| Formula | Symmetry | Case | Method | Result | measured |
|---|---|---|---|---|---|
| PSbO4 | Cmmm | - | HSE | calculated energy band gap 0.0 eV | - |
| Y2Si2O7 | P21/m | +2% uniaxial strain along [100] | GGA-PBEsol | volume per atom 13 Å^3/atom | unstrained Y2Si2O7 (P21/m): volume 12.79 Å³/atom (diffraction) |
| YGaAlN3 (yttrium gallium aluminum nitride) | P3m1 | - | GGA-PBEsol | wavenumber of the lowest-lying optical phonon at the Brillouin zone centre (negative if imaginary) 96.06 cm^-1; orientationally averaged electronic relative permittivity εr,∞ 8.421 | - |
| CoPdGe2 (cobalt palladium germanide) | P21 | - | GGA-PBEsol | a-axis length 4.760 Å; b lattice parameter 4.726 Å; cell length c 4.917 Å; density 9.326 g/cm3; mean nearest-neighbor separation 2.388 Å; interaxial angle β in the conventional cell 90.00 degrees | - |
| Lu2YAl3O9 | Cmmm | - | GGA-PBE | density 7.320 g/cm3; mean nearest-neighbor separation 1.983 Å; a-axis length 5.217 Å; b lattice parameter 15.65 Å; cell length c 3.689 Å; Lu-site bond length averaged over the 12 nearest neighbours 2.602 Å | - |
| tetragonal CaTiO3 | I4/mcm | - | r²SCAN | calculated energy band gap 2.7 eV | CaTiO3 (perovskite, Pnma): band gap 3.56 eV |
| In3AlGaN2Sb3 | Cm | - | BLYP | calculated energy band gap 0.0 eV | - |
| BaCaZr2O6 (barium calcium zirconium oxide) | Imm2 | +3% shear deformation between [001] and [010] | GGA-PBEsol | E(ε) − E(0) 3.235 meV/atom; shear component of the stress tensor 2.476 GPa | - |
| HfTiO4 | I-4m2 | +3% uniaxial strain along [001] | HSE | calculated Eg (direct) 4.050 eV | - |
| InGaAl2P4 (indium gallium aluminum phosphide) | P3m1 | +3% isotropic strain within the (0001) plane | LDA | E(ε) − E(0) 20.26 meV/atom; mean in-plane normal stress in the tension-positive convention 4.856 GPa | - |
| SnZnO2 | R3m | - | MACE-MPA-0 (machine-learned potential) | heat of formation -1.3 eV per atom | - |
| trigonal lithium niobate | - | Cc input geometry | HSE06@PBE | calculated energy band gap 5.4 eV | band gap 4.19 eV (ultraviolet reflectivity) |
| Ga2B2AsSb3 | Pm | - | GGA-PBEsol | B-site bond length averaged over the 4 nearest neighbours 2.320 Å | - |
| TiCoNiSi6 (titanium cobalt nickel silicide) | I4mm | - | CHGNet 0.3.0 (machine-learned potential) | volume per atom 14 Å^3/atom | - |
| ordered In0.25Al0.75As | Cm | -1% uniaxial deformation along [001] | HSE | calculated energy band gap 2.0 eV | - |
| Zr4WC5 (zirconium tungsten carbide) | R-3m | - | LAK | density of electronic states g(E) within roughly 0.2 eV on either side of the Fermi level 0.202 states/eV per atom | - |